compound & space group & case & functional & result & expt. \\
\hline
CeMg2Si2-type BaPd$_{2}$As$_{2}$ & - & - & PBE & volume 22.5 Å3/atom & - \\
O4 Si1 Ti1 & Cmmm & - & r2SCAN+rVV10 & harmonic mean of the directional hole effective masses 1.750 m0 & - \\
Cu$_{3}$Al intermetallic & P4/mmm & uniaxially strained by -1.5% along [001] & EAM (force field) & lowest ω$_{opt}$(Γ) (< 0 if imaginary) 165.4 cm⁻¹ & - \\
niobium molybdenum nitride (NbMoN$_{2}$) & P$\bar{6}$m2 & at a pressure of 7.5 GPa & r²SCAN & calculated bandgap energy 0.00 eV & - \\
rock-salt AgCl & Fm-3m & +0.8% biaxial strain in the (111) plane & GFN1-xTB (tight binding) & volume 21.7 Å3/atom & unstrained AgCl (Fm-3m): volume = 21.33 Å³/atom (diffraction) \\
Al2 N1 P1 & P3m1 & at the lattice parameters of Ga$_{2}$NP & B3LYP & calculated bandgap energy 0.86 eV & - \\
barium zirconium titanium oxide (Ba$_{3}$ZrTi$_{2}$O$_{9}$) & Pmm2 & under biaxial strain of +3.6% in the (001) plane & r²SCAN & volume 14.3 Å3/atom & - \\
As2 In4 P1 Sb1 & Amm2 & +1.6% strain along [010], no Poisson relaxation & PBE & mean distance to the closest neighbouring atom 2.672 Å; shortest In–neighbor distance in the first coordination shell 2.635 Å; longest center-to-vertex distance in the In coordination polyhedron 2.834 Å & - \\
MgNi6Si6 & P6/mmm & - & PBE & magnetic moment 0.00 Bohr magnetons per atom & - \\
vanadium tantalum silicide (VTaSi$_{4}$) & Amm2 & - & PBEsol & ΔE$_{f}$ -0.37 eV per atom & - \\
zirconium titanium selenide (ZrTiSe$_{4}$) & I$\bar{4}$m2 & (001) plane strained biaxially by +4.5%, remaining dimensions unchanged & GFN1-xTB (tight binding) & density of states within about 0.2 eV of the Fermi energy 0.569 states/eV per atom; energy relative to the unstrained structure 49.61 meV per atom; half-trace of the in-plane stress tensor (compression negative) 6.523 GPa & - \\
lanthanum nickel germanide (LaNi$_{2}$Ge$_{2}$) & I4/mmm & uniaxially strained by +0.5% along [001] & PBEsol & lattice constant a 4.147 Å; c 9.834 Å; density 7.886 g/cm³; mean distance to the closest neighbouring atom 2.534 Å; shortest Ni–neighbor distance in the first coordination shell 2.363 Å; longest center-to-vertex distance in the Ni coordination polyhedron 2.363 Å & unstrained LaNi2Ge2 (CeAl2Ga2 type, I4/mmm): a = 4.187, c = 9.918 Å \\